Computed values

compound; space group; case; experiment; method; remark; result
NiCuAl2; P2/m; (001) plane strained biaxially by +1%, remaining dimensions unchanged; -; PET-OMat-S (machine-learned potential); -; "ΔE vs. the undeformed cell 2.544 meV/atom; mean in-plane stress (negative in compression) 3.018 GPa"
Cu2RhCoAl4; P4/mmm; -; -; SevenNet-l3i5 (machine-learned potential); -; volume 12.9 Å³ per atom
CrNiSe2; P-3m1; 2.5 GPa; -; r2SCAN meta-GGA; -; "density of states N(E) averaged over approximately EF ± 0.2 eV 0.334 states/eV per atom; average vF 3.412 10⁵ m/s; spin polarization P close to the Fermi level 99.56 %; largest on-site spin moment 3.156 μ_B"
PdNiB2; Pmn21; at the lattice parameters of FeNiB2; -; GGA-PBE; -; density of states N(E) averaged over approximately EF ± 0.2 eV 0.332 states/eV per atom
Mn3S4; Fd-3m; -; -; PET-OMat-S (machine-learned potential); not the ground state; lowest optical-branch frequency at the BZ center (negative for an imaginary mode) 100.8 cm⁻¹
InGa3Al2P6; Pm; -; -; GFN1-xTB (tight binding); without LO-TO splitting; top zone-centre optical mode 392 cm⁻¹
bct Sn; I4/mmm; -; volume = 29.51 Å³/atom (diffraction); PET-OMAD-S (machine-learned potential); -; volume 26.2 Å³ per atom
c-BN; -; 3 GPa; BN (cubic, F-43m) at ambient pressure: band gap = 6.0 eV; GW (G0W0 from LDA); -; calculated band-gap energy 6.32 eV
Ge9Si; I-4m2; -; -; PET-OMat-S (machine-learned potential); -; lowest optical-branch frequency at the BZ center (negative for an imaginary mode) 62.39 cm⁻¹
cubic PbZrO3; Pm-3m; -; PbZrO3 (orthorhombic (I), Pbam): bulk modulus = 154 GPa (K0' fixed at 4, Birch-Murnaghan fit, X-ray diffraction); GGA-PBEsol; -; bulk elastic modulus 170 GPa
ZrSnSi2O8; Pm; on the lattice of ZrTiSi2O8; -; GGA-PBEsol; -; calculated Eg (direct) 3.543 eV
HfN; P63/mmc; -; HfN (Fm-3m): volume = 11.53 Å³/atom (diffraction); SCAN; -; volume 11.4 Å³ per atom